Calculations on a C2/m MgV₂O₆(001)/Fd3̄m Si(110) heterostructure with r²SCAN+rVV10 with HSE06 band edges yield a band offset VBM(MgV₂O₆) − VBM(Si) of -2.86 eV and a band offset CBM(MgV₂O₆) − CBM(Si) of 0.00982 eV. With r²SCAN+rVV10, we obtain for P4/nmm ZrSiSe(001)/Fm3̄m Cu(111), lattice match 3 a work of separation (WoS) of 1.23 J m⁻², a shortest film–substrate distance of 2.35 angstrom and a contact potential difference of -0.00274 eV. With a dielectric-dependent hybrid+SOC, we obtain for the β-AlGaO₃/β-(AlₓGa₁₋ₓ)₂O₃ (x = 0.75) heterojunction grown on β-AlGaO₃(2̄01) a band offset CBM(β-Al₁.₅Ga₀.₅O₃) − CBM(β-AlGaO₃) of 0.396 eV, a calculated energy gap of β-AlGaO₃ of 6.33 eV and a calculated energy gap of β-Al₁.₅Ga₀.₅O₃ of 6.93 eV. With r²SCAN with HSE06 band edges, we obtain for Hf₃Sc/a-HfSiO₄ (remark: a learned potential made the glass; doubtful) a Schottky barrier Φ_p of 4.77 eV. Calculations on P63/mmc BN(0001) on P3121 GaPO4(0001) with r²SCAN+rVV10 yield a work of separation (WoS) of 0.620 J m⁻², a shortest film–substrate distance of 1.57 angstrom and an interface dipole of -2.09 eV. With r²SCAN+rVV10 with HSE06 band edges, we obtain for Fm3̄m Rb₂S(111) with a C2/m TaSb₂(101̄) overlayer (remark: this method failed a lab check: a barrier's change between two metals on one substrate) a Schottky barrier Φ_n of 1.85 eV and a Schottky barrier Φ_p of 1.11 eV. Calculations on P6₃/mmc InSe(0001)/I4̄2d MgGeAs₂(110) with r²SCAN+rVV10 yield a work of separation (WoS) of 0.203 J m⁻², a shortest film–substrate distance of 3.44 angstrom and an interface dipole of -0.0248 eV. Calculations on rock-salt strontium monoxide (Fm3̄m, no. 225) with DFT (r2SCAN) yield an average volume per atom of 17.2 Å³/atom. As measured, it has a volume of 14.99 Å³/atom (diffraction). Calculations on Cu(001) deposited on baryte-type BaSO₄(001) with r²SCAN+rVV10 with HSE06 band edges yield a Schottky barrier Φ_n of 3.82 eV. Calculations on a Fm3̄m AgBr(111)/P4̄2₁m AgYTe₂(101) heterostructure with r²SCAN+rVV10 with HSE06 band edges yield a band offset VBM(AgBr) − VBM(AgYTe₂) of -0.739 eV and a band offset CBM(AgBr) − CBM(AgYTe₂) of -0.232 eV. With r²SCAN+rVV10 with HSE06 band edges, we obtain for the 2D heterostructure CdBr₂/WSeS (remark: this method failed a lab check: barrier for holes) a band offset VBM(WSeS) − VBM(CdBr₂) of 1.99 eV. With r²SCAN+rVV10, we obtain for Fm3̄m Rh(100)/Pnnm InS(100), lattice match 3 a shortest film–substrate distance of 2.23 angstrom and an interface dipole of -0.636 eV. With r²SCAN+rVV10, we obtain for P6₃mc PbI₂(0001) [4H polytype]/P4̄2₁m BaTe₃(101) a work of separation (WoS) of 0.256 J m⁻², a shortest film–substrate distance of 3.24 angstrom and an interface dipole of 0.496 eV. With r²SCAN+rVV10, we obtain for P6₃/mmc Pm(0001)/R3̄m KYS₂(101̄4) (remark: this method failed a lab check: work of separation) a work of separation (WoS) of 0.937 J m⁻². With r²SCAN+rVV10, we obtain for the 2D heterostructure CaFI/MoS₂ an interlayer binding energy per unit area of 12.8 meV/Å², an interlayer spacing of 3.62 angstrom and an interface dipole of -0.0883 eV. Calculations on Cmcm CrB(111)/R3̄m KPrTe₂(0001) with r²SCAN+rVV10 yield a shortest film–substrate distance of 3.14 angstrom and an interface dipole of 2.69 eV. With r²SCAN+rVV10, we obtain for I4/mcm Ir3Si(101) on Pnma YFeO3(110) (remark: this method failed a lab check: work of separation) a work of separation (WoS) of 1.86 J m⁻². Calculations on Cd4OS3 (I-42m) with DFT (r2SCAN) yield a K_0 of 70 GPa. Calculations on the 2D heterostructure AlOCl/GaSe with r²SCAN+rVV10 with HSE06 band edges (remark: this method failed a lab check: barrier for holes) yield a band offset VBM(GaSe) − VBM(AlOCl) of 2.58 eV. With HSE06+SOC, we obtain for the AlₓGa₁₋ₓAs (x = 0.3125)/AlAs₁₋ₓPₓ (x = 0.5) heterojunction grown on GaAs(001) a band offset CBM(AlAs₀.₅P₀.₅) − CBM(Al₀.₃₁₂₅Ga₀.₆₈₇₅As) of -0.376 eV, a band offset VBM(Al₀.₃₁₂₅Ga₀.₆₈₇₅As) − VBM(AlAs₀.₅P₀.₅) of 0.581 eV, a calculated energy gap of Al₀.₃₁₂₅Ga₀.₆₈₇₅As of 1.72 eV and a calculated energy gap of AlAs₀.₅P₀.₅ of 1.92 eV. Calculations on a F4̄3m ZnS(110)/P2₁/c Ba₂TiO₄(101̄) heterostructure with r²SCAN+rVV10 with HSE06 band edges yield a band offset VBM(ZnS) − VBM(Ba₂TiO₄) of 0.839 eV and a band offset CBM(ZnS) − CBM(Ba₂TiO₄) of -1.52 eV. With r²SCAN+rVV10 with HSE06 band edges, we obtain for a Fd3̄m ZnGa₂O₄(110)/Fd3̄m Mg₂GeO₄(110) heterostructure a band offset VBM(ZnGa₂O₄) − VBM(Mg₂GeO₄) of 0.601 eV and a band offset CBM(ZnGa₂O₄) − CBM(Mg₂GeO₄) of -0.229 eV. With r²SCAN+rVV10, we obtain for Fm3̄m Al(100)/Pm3̄m KTaO₃(100) (remark: this method failed a lab check: work of separation) a work of separation (WoS) of 0.601 J m⁻². With DFT (r2SCAN), we obtain for orthorhombic SrGa₂As₂O₇ (Pnma, no. 62) a density of 4.24 g/cm^3, a decomposition energy (negative if stable) of 12 meV/atom and an energy of cohesion of 4.76 eV per atom.